Calculated properties

Compound & Symmetry & Case & experiment & Theory & Remark & Result \\
\hline
RbCsMgBr3Cl & Imm2 & - & - & LDA (VWN) & - & calculated band gap 3.70 eV \\
BaZnGe & P63/mmc & - & - & PET-MAD-S 1.6 (machine-learned potential) & - & formation energy -0.62 eV/atom \\
CaMgSi (calcium magnesium silicide) & Pnma & - & volume = 22.68 Å³/atom (100 K, diffraction) & PET-OMAD-S (machine-learned potential) & - & volume 22.3 Å³/atom \\
Nb2TiMo4 & R3m & - & - & optB86b-vdW & - & density of states within about 0.2 eV of the Fermi level 0.770 states/eV per atom \\
BaCaCu2Ag2 & P-3m1 & - & - & HSE06 hybrid DFT & - & bulk modulus 38 GPa \\
OsHBr6 & C2/m & at 2 GPa & - & r²SCAN-L & - & calculated band gap 0.39 eV \\
TaS2F & Imma & - & - & HSE06 hybrid DFT & doubtful: it includes the strain energy of another functional's geometry & formation energy -1.36 eV/atom \\
Co5Pd & P-3m1 & at 15 GPa & - & GGA-PBEsol & - & net magnetic moment 1.40 μB/atom \\
KSeO2Br & P21/m & - & - & GGA-PBEsol & doubtful & mean electron effective mass 0.50 m_e \\
BaSi2 (barium silicide) & P6/mmm & -0.5% uniaxial strain along [11-20] & unstrained BaSi2 (P6/mmm): volume = 26.87 Å³/atom (diffraction) & revTPSS & - & volume 24.4 Å³/atom \\
Mg2CdHgSe4 & I-42m & - & - & GGA-PBEsol & doubtful & static dielectric constant 10.9 \\
Mg2CdZnO4 & P3m1 & - & - & GGA-PBEsol & - & bulk modulus 118 GPa \\